Computed values

formula	space group	system	method	remark	result	lab value
AgCuCl6	R-3	-	GGA-PBEsol	-	reflectance R at λ = 589 nm 51.33 %; refractive index at 589 nm 1.362; imaginary part of the refractive index at 589 nm 2.370; refractive index at 193 nm 1.926; imaginary part of the refractive index at 193 nm 0.374	-
Sr2NiH4	I4/mmm	-	SCAN+rVV10	doubtful	hole eff. mass (directional harmonic avg.) 0.433 m0	-
Sc2PdAg	Fm-3m	-	GGA-PBEsol	-	DOS within ~0.2 eV of EF 0.818 states/eV per atom; average electron speed at the Fermi level 4.575 10⁵ m/s; Voigt–Reuss–Hill shear modulus 32.26 GPa; Young's modulus E in the Hill approximation 88.00 GPa; C11 137.2 GPa; C12 93.19 GPa	-
C22H12N2O2S	P-1	at 2 GPa	TM	doubtful	electron effective mass m* 4.20 m0	-
PrScSb	I4/mmm	-	PET-OMat-S (machine-learned potential)	without LO-TO splitting	highest-frequency Γ mode without LO–TO splitting 209 cm⁻¹	-
Ca2PtO4	Cmmm	at 6 GPa	HSE	-	electron effective mass m* 1.02 m0	-
SrCuF4	Cmcm	-	PET-OMat-S (machine-learned potential)	-	B0 56 GPa	-
CoNi7B4	Cmm2	-	GGA-PBEsol	-	net magnetic moment μ 0.06 μB/atom	-
Ti4AgAl5	P4/mmm	+0.8% uniaxial strain along [001]	r²SCAN	-	reflectance R at λ = 589 nm 51.35 %; refractive index at 589 nm 3.118; imaginary part of the refractive index at 589 nm 2.946; refractive index at 193 nm 1.518; imaginary part of the refractive index at 193 nm 2.619	-
Ti2In3	Fdd2	-	AM05	-	DOS within ~0.2 eV of EF 0.668 states/eV per atom	-
Sr3GeS	Pm-3m	-	GGA-PBEsol	-	ΔHf -0.91 eV/atom	-
C10H7As3	P-1	-	rVV10	-	ΔHf 0.19 eV/atom	-
TiInCl6	R-3	-	SevenNet-l3i5 (machine-learned potential)	-	average volume per atom 25.0 Å^3/atom	-
C2H8N2	P21/c	-	r²SCAN	-	theoretical Eg 4.62 eV	-
C7H3ClN2O2	P-1	at 3 GPa	r2SCAN+D3(BJ)-ATM	doubtful	hole eff. mass (directional harmonic avg.) 2.847 m0	-
TaCrIr6	P4/mmm	-	r²SCAN	-	net magnetic moment μ 0.20 μB/atom	-
HfBi2Sb	Cmc21	-	BEEF-vdW	doubtful: it includes the strain energy of another functional's geometry	ΔHf -0.06 eV/atom	-
Ca2LaAgSe4	Cmmm	-	HSE	-	ΔHf -1.82 eV/atom	-
Bi2GeO5	Cmc21	+3% biaxial strain in the (001) plane	MACE-MPA-0 (machine-learned potential)	-	average volume per atom 16.1 Å^3/atom	unstrained Bi2GeO5 (Cmc21): volume 14.46 Å³/atom (diffraction)
Bi2Si3O9	P63/m	-	TPSS	-	hole eff. mass (directional harmonic avg.) 2.037 m0	-
SrNi3O4	Cmmm	-	HSE	-	net magnetic moment μ 0.25 μB/atom	-
AuTlCl4	C2/m	keeping the AuTlBr4 lattice	r2SCAN+rVV10	-	theoretical Eg 1.76 eV	-
BaSrAu2S2F2	P4mm	-	SevenNet-0 (machine-learned potential)	-	softest optical mode frequency at q = 0 (negative if unstable) -133.5 cm⁻¹	-
MnAu5	Amm2	-	HSE	not the ground state	theoretical Eg 0.00 eV	-